## CrAsO$_{3}$ (R-3)
r2SCAN+rVV10 results
net magnetization: 0.00 Bohr magnetons per atom

## Pt$_{3}$VO$_{8}$ (C2/m)
r2SCAN meta-GGA results
net magnetization: 0.00 Bohr magnetons per atom

## Sr$_{2}$FeOsO$_{6}$ (P4/m)
r2SCAN+U results
density: 7.01 g/cm^3
E$_{compound}$ − E$_{competing}$ phases: 28 meV per atom

## KPF$_{6}$ (R-3)
r2SCAN0 results
E$_{form}$: -3.12 eV/atom
expt.: KPF6 (phase not stated): formation enthalpy -2337 kJ/mol

## Li$_{3}$AlHfO$_{5}$ (Cm)
r2SCAN meta-GGA results
net magnetization: 0.00 Bohr magnetons per atom

## GdLuOsPt (F-43m)
r2SCAN meta-GGA results
shear elastic modulus: 45 GPa
modulus of elasticity: 122 GPa

## LiHfOs$_{2}$H$_{6}$ (Fm-3m)
r2SCAN meta-GGA results
E$_{form}$: -0.06 eV/atom

## Pb$_{2}$MnTiO$_{6}$ (I4mm)
r2SCAN meta-GGA results
cell volume per atom: 11.8 Å³/atom

## Li2CuVO4 (Pmn21)
r2SCAN meta-GGA results
net magnetization: 0.00 Bohr magnetons per atom

## EuPaO$_{4}$ (I4$_{1}$/amd)
r2SCAN meta-GGA results
density: 9.36 g/cm^3
cohesive energy E$_{c}$: 7.06 eV/atom

## VBr$_{3}$ (C2/m), u: 5.4, double counting: following, kelvin: 600
PBEsol+DMFT at 600 K with U = 5.4 eV results
magnetic-ion character at the poorer band edge in DMFT, set to 0 if gapless or if a wide band determines the gap: 81 %

## Ca$_{2}$Be(BO$_{3}$)$_{2}$ (C2)
r2SCAN+rVV10 results
net magnetization: 0.00 Bohr magnetons per atom

## AgHgBr$_{3}$ (Cm)
r2SCAN+rVV10 results
cell volume per atom: 28.7 Å³/atom

## Cr$_{3}$O$_{4}$(OH)$_{2}$ (Cm)
r2SCAN+U results
net magnetization: 0.73 Bohr magnetons per atom

## CrNiRh (Pmma)
r2SCAN meta-GGA results
net magnetization: 0.00 Bohr magnetons per atom

## Pb$_{2}$InTaO$_{6}$ (R3)
r2SCANh results
net magnetization: 0.00 Bohr magnetons per atom

## Ca$_{3}$In$_{2}$As$_{4}$ (Pnnm), gap: G0W0, wavelength: 589, thickness: 500
r2SCAN with independent particles and G0W0's gap, where absorption reaches 1 per μm results
photon energy at which the absorption coefficient reaches 1 μm⁻¹: 1.24 eV

## B$_{2}$O$_{3}$ (Cc)
HSE06 hybrid DFT results
theoretical band-gap energy: 7.71 eV
expt.: B2O3 (α, hexagonal, P3121): band gap 9.0 eV

## SrUTi$_{2}$O$_{6}$ (Pmn2$_{1}$), compare: mixture
RPBE against the same mixture results
RPBE energy relative to the mixture of competing phases: 70 meV per atom

## YTeCl (Pmmn), (001) slab
r2SCAN+rVV10 results
surface energy σ: 0.09 J/m²

## NaVTcO$_{5}$ (C2/c)
r2SCAN meta-GGA results
maximum local moment m$_{max}$: 1.33 Bohr magnetons
magnetisation μ$_{0M}$: 0.00 T
energy change from FM to the most stable non-FM ordering: -225 meV per magnetic atom

## TiIr2Si2 (P-3m1)
r2SCAN meta-GGA results
cell volume per atom: 15.2 Å³/atom

## RbCrCl$_{3}$ (I4/mcm)
r2SCAN+U results
E$_{form}$: -1.74 eV/atom

## Rb$_{2}$TeSe$_{2}$ (Cmc2$_{1}$)
r2SCAN+rVV10 results
net magnetization: 0.00 Bohr magnetons per atom

## tetragonal Mo$_{2}$B (I4/mcm)
DFT (PBE) results
density: 9.17 g/cm^3
E$_{compound}$ − E$_{competing}$ phases: 20 meV per atom
cohesive energy E$_{c}$: 6.61 eV/atom
electronic density of states at the Fermi level N(E$_{F}$): 0.73 per eV per atom
expt.: density 9.26 g/cm³ (tetragonal)

## Na$_{2}$Li$_{4}$S$_{3}$ (I4/mmm)
r2SCAN+rVV10 results
density: 1.89 g/cm^3
E$_{compound}$ − E$_{competing}$ phases: 2 meV per atom
cohesive energy E$_{c}$: 3.44 eV/atom

## LaUPt4 (F-43m)
DFT (PBE) results
density: 16.30 g/cm^3
E$_{compound}$ − E$_{competing}$ phases: 108 meV per atom
cohesive energy E$_{c}$: 6.24 eV/atom
electronic density of states at the Fermi level N(E$_{F}$): 1.24 per eV per atom

## ScIrS3 (Pnma)
r2SCAN+rVV10 results
E$_{form}$: -1.23 eV/atom

## brucite (Mg(OH)$_{2}$)
vdW-DF-cx results
theoretical band-gap energy: 4.47 eV

## Na3AgCdOF4 (P4mm)
HSE06 hybrid DFT results
theoretical smallest direct band-gap energy E$_{g}$,dir: 2.10 eV

## SrV$_{2}$O$_{6}$ (C2/m)
r2SCAN meta-GGA results
cell volume per atom: 15.4 Å³/atom
expt.: SrV2O6 (Pnma): volume 12.49 Å³/atom (diffraction)

## MnF$_{2}$ (P2$_{1}$/c)
r2SCAN+U results
maximum local moment m$_{max}$: 4.25 Bohr magnetons
magnetisation μ$_{0M}$: 0.00 T
energy change from FM to the most stable non-FM ordering: -14 meV per magnetic atom
expt.: MnF2 (rutile, P42/mnm): ordered moment 5 μB (for Mn)